Computed values

Formula & Symmetry & System & Theory & Result & lab value \\
\hline
Zr8C3N5 & Cm & oxygen-for-nitrogen substitution (site 2 of 5), 20% O-doped & DFT (PBEsol) & lattice parameter a 10.81 Å; lattice constant b 3.250 Å; unit-cell parameter c 11.26 Å; mean distance between the dopant and its 6 nearest neighbours 2.361 Å; change in cell volume per atom 0.147 % & - \\
Cs2Mg2Br3I3 & P-6m2 & - & DFT (PBEsol) & lattice parameter a 7.939 Å; unit-cell parameter c 6.723 Å & - \\
LaPd2Zn & P63/mmc & - & DFT (PBEsol) & lattice parameter a 4.401 Å; unit-cell parameter c 9.392 Å; ρ_calc 8.792 g/cm3; mean nearest-neighbour distance 2.723 Å; minimum interatomic distance 2.627 Å & - \\
Ga2NAs & R3m & - & DFT (PBEsol) & lattice parameter a 3.573 Å; unit-cell parameter c 18.06 Å & - \\
AgSe & F-43m & - & DFT (PBEsol) & lattice parameter a 5.841 Å; ρ_calc 6.226 g/cm3; mean nearest-neighbour distance 2.529 Å; minimum interatomic distance 2.529 Å & - \\
Pb2Sn2S3Se & R3m & - & DFT (r2SCAN) & lattice parameter a 4.198 Å; unit-cell parameter c 41.69 Å & - \\
In2Ga2PAs3 & R3m & - & DFT (LDA) & lattice parameter a 4.077 Å; unit-cell parameter c 40.20 Å; ρ_calc 5.378 g/cm3; mean nearest-neighbour distance 2.462 Å; minimum interatomic distance 2.421 Å & - \\
Ir2Al9 & P21/c & - & DFT (PBE) & lattice parameter a 6.398 Å; lattice constant b 6.472 Å; unit-cell parameter c 8.765 Å; ρ_calc 5.762 g/cm3; mean nearest-neighbour distance 2.539 Å; ∠(a, c) of the conventional cell 95.02 ° & a = 6.378 Å (X-ray diffraction, on the paper's own axes) \\
CsAuTe & Pmma & arsenic-for-tellurium substitution, -2.4% (001) epitaxial strain, dopant fraction 1/8 & DFT (PBEsol) & lattice parameter a 5.781 Å; lattice constant b 5.259 Å; unit-cell parameter c 7.391 Å; mean distance between the dopant and its 2 nearest neighbours 2.428 Å; change in cell volume per atom 0.021 % & - \\
rock-salt InP & Fm-3m & Pb substituting for In, 1 in 16 & DFT (PBEsol) & lattice parameter a 5.477 Å; mean distance between the dopant and its 6 nearest neighbours 2.829 Å; change in cell volume per atom 1.084 % & - \\
Ga2BAs3 & Cm & - & DFT (PBE) & lattice parameter a 6.707 Å; lattice constant b 11.52 Å; unit-cell parameter c 3.821 Å & - \\
GeSi9C2 & P3m1 & As substituting for Si (site 2 of 9), 11.1% As & DFT (PBE) & lattice parameter a 3.611 Å; unit-cell parameter c 18.68 Å; mean distance between the dopant and its 4 nearest neighbours 2.413 Å; change in cell volume per atom 0.261 % & - \\